First-principles data

[r2SCAN meta-GGA] Ga5AlN6 (#146), uniaxially strained by -1% along [0001]: lattice parameter a = 5.508 angstrom, unit cell dimension c = 15.33 angstrom, calculated density = 5.685 g cm⁻³, mean nearest-neighbor separation = 1.919 angstrom, smallest first-neighbour distance of gallium = 1.939 angstrom, first-shell Ga bond distance (max.) = 1.955 angstrom
[DFT (PBE)] CaSn (#63), uniaxially strained by -1% along [001]: lattice parameter a = 4.830 angstrom, lattice parameter b = 11.63 angstrom, unit cell dimension c = 4.347 angstrom, calculated density = 4.318 g cm⁻³, mean nearest-neighbor separation = 3.103 angstrom, smallest first-neighbour distance of calcium = 3.261 angstrom; vs measured: CaSn (base-centered orthorhombic Cmcm): a = 4.81, b = 11.54, c = 4.35 Å (single crystal, single-crystal X-ray diffraction, on the paper's own axes)